BLYP run on rhombohedral antimony triiodide (remark: it relaxed far from the starting structure) finished: V/N = 92.8 Å3/atom [expt.: volume = 42.20 Å³/atom (diffraction)]
PBEsol run on wulfenite (lead molybdate) finished: V/N = 14.7 Å3/atom [expt.: volume = 14.90 Å³/atom (diffraction)]
rev-vdW-DF2 run on Zr5Sn3 in P63/mcm finished: V/N = 22.5 Å3/atom
PET-MAD (a learned potential that was trained on r2SCAN), at its own relaxed structure and not DFT's run on HfAu3 in Pmmn finished: V/N = 18.0 Å3/atom
r2SCAN run on samarium scandate in Pnma finished: V/N = 12.7 Å3/atom [expt.: volume = 12.70 Å³/atom (diffraction)]
r2SCAN0 run on orthorhombic gadolinium manganite finished: V/N = 11.5 Å3/atom [expt.: volume = 11.59 Å³/atom (diffraction)]
PBE+U run on inverse spinel copper ferrite in Imma finished: V/N = 11.0 Å3/atom
MS2 run on kyawthuite (bismuth antimonate) finished: V/N = 13.1 Å3/atom [expt.: volume = 12.86 Å³/atom (293 K, diffraction)]
r2SCAN0 run on γ′-tetrairon nitride in Pm-3m finished: V/N = 11.1 Å3/atom [expt.: Fe4N (P-43m): volume = 10.89 Å³/atom (diffraction)]
MACE-MPA-0 (a learned potential that was trained on PBE), at its own relaxed structure and not DFT's run on B2 IrY in Pm-3m finished: V/N = 20.3 Å3/atom [expt.: volume = 19.65 Å³/atom (diffraction)]
r2SCAN run on double perovskite barium nickel tungstate finished: V/N = 13.1 Å3/atom [expt.: volume = 13.11 Å³/atom (diffraction)]
HSE06+D3 run on KOH in P21/c finished: V/N = 13.0 Å3/atom [expt.: volume = 14.04 Å³/atom (diffraction)]
B3LYP run on nickel carbonate in R-3c finished: V/N = 9.3 Å3/atom [expt.: volume = 9.05 Å³/atom (diffraction)]
rev-vdW-DF2 run on MnB4 in P21/c finished: V/N = 7.2 Å3/atom [expt.: MnB4 (C2/m): volume = 7.33 Å³/atom (diffraction)]
r2SCAN-L run on RuSe2 in Pa-3 finished: V/N = 18.1 Å3/atom [expt.: volume = 17.42 Å³/atom (diffraction)]
optB88-vdW run on heptachromium tricarbide in Pnma finished: V/N = 9.4 Å3/atom [expt.: volume = 9.63 Å³/atom (diffraction)]
AM05 run on CeCu2Si2 in I4/mmm finished: V/N = 15.7 Å3/atom [expt.: volume = 16.59 Å³/atom (198 K, diffraction)]
PBE+D3 run on InCsTe2 in C2/c (remark: it relaxed far from the starting structure) finished: V/N = 42.6 Å3/atom [expt.: volume = 42.56 Å³/atom (293 K, diffraction)]
MS2 run on bcc vanadium finished: V/N = 13.2 Å3/atom [expt.: volume = 13.89 Å³/atom (diffraction)]
RPBE run on In2Na2GeS6 in Cc finished: V/N = 28.4 Å3/atom [expt.: volume = 25.07 Å³/atom (293 K, diffraction)]
RPBE run on AuEr in Pm-3m finished: V/N = 23.4 Å3/atom [expt.: volume = 22.08 Å³/atom (diffraction)]
r2SCAN0 run on half-Heusler SnPtHf finished: V/N = 21.0 Å3/atom [expt.: volume = 20.94 Å³/atom (diffraction)]
HSEsol run on Y3Ga5O12 in Ia-3d finished: V/N = 11.3 Å3/atom [expt.: volume = 11.55 Å³/atom (diffraction)]
rVV10 run on chromium germanium carbide MAX phase in P6_3/mmc finished: V/N = 11.5 Å3/atom
PBEsol run on epsilon-SnCu3 in Cmcm finished: V/N = 13.8 Å3/atom [expt.: volume = 14.27 Å³/atom (293 K, diffraction)]
r2SCANh run on rock-salt SrTe in Fm-3m finished: V/N = 37.7 Å3/atom
r2SCAN+rVV10 run on rhombohedral Bi2Se3 in R-3m finished: V/N = 29.1 Å3/atom [expt.: volume = 28.38 Å³/atom (diffraction)]
vdW-DF-cx run on HoPO4 in I41/amd finished: V/N = 11.8 Å3/atom [expt.: volume = 11.86 Å³/atom (diffraction)]
BLYP run on MAX-phase Ti2GeC finished: V/N = 14.0 Å3/atom
B3LYP run on AsSeI in P2_1/c (remark: it relaxed far from the starting structure) finished: V/N = 50.8 Å3/atom [expt.: volume = 30.09 Å³/atom (diffraction)]
HSEsol run on Rh2Sm in Fd-3m finished: V/N = 17.3 Å3/atom [expt.: volume = 17.86 Å³/atom (diffraction)]
MACE-MPA-0 (a learned potential that was trained on PBE), at its own relaxed structure and not DFT's run on inverse Heusler GaCoFe2 finished: V/N = 12.0 Å3/atom [expt.: GaCoFe2 (Fm-3m): volume = 11.99 Å³/atom (diffraction)]